[DFT-HSE06] KCuThS3 [Cmcm]: computed least direct gap = 3.03 eV; vs measured: band gap = 2.95 eV (optical measurement)
[r2SCAN+U] Rb2KFeF5 [Pmm2]: computed least direct gap = 2.88 eV
[DFT-HSE06] Cu2MnGeTe4 [I-4]: computed least direct gap = 0.86 eV
[DFT-HSE06] RbLi4GaO4 [C2221]: computed least direct gap = 5.50 eV
[DFT-PBE] NaAsS2 [C2/c]: computed least direct gap = 1.54 eV; vs measured: NaAsS2 (P21/c): band gap = 2.23 eV
[DFT-HSE06] La2ZnTiO6 (lanthanum zinc titanate) [R-3]: computed least direct gap = 4.86 eV; vs measured: La2ZnTiO6 (P21/c): band gap = 3.9 eV (powder, diffuse reflectance)
[DFT-PBE] LiTaIrAl [F-43m]: computed least direct gap = 1.34 eV
[DFT-HSE06] LiY2CuSe4 [Pm]: computed least direct gap = 2.47 eV, density = 4.86 g/cm³, energy above competing phases = 17 meV/atom
[DFT-r2SCAN] SrMgNiH4 [P213]: computed least direct gap = 2.20 eV
[DFT-HSE06] CsI [Fm-3m]: computed least direct gap = 4.99 eV; vs measured: CsI (Pm-3m): band gap = 6.2 eV
[r2SCAN+rVV10] PdSnF8 [Imm2]: computed least direct gap = 1.55 eV
[DFT-HSE06] Ra2AcSbO6 [R-3]: computed least direct gap = 5.26 eV, density = 8.68 g/cm³, energy above competing phases = -55 meV/atom
[r2SCAN+rVV10] K4Mn2OsAs4 [I-42m]: computed least direct gap = 0.27 eV
[DFT-HSE06] cinnabar HgTe [P3121]: computed least direct gap = 1.19 eV; vs measured: HgTe (F-43m): band gap = 0.0 eV (300 K)
[r2SCAN+U] La2NiAlO6 [C2/m]: computed least direct gap = 0.78 eV
[r2SCAN+U] FeVWO7 [P-1]: computed least direct gap = 2.87 eV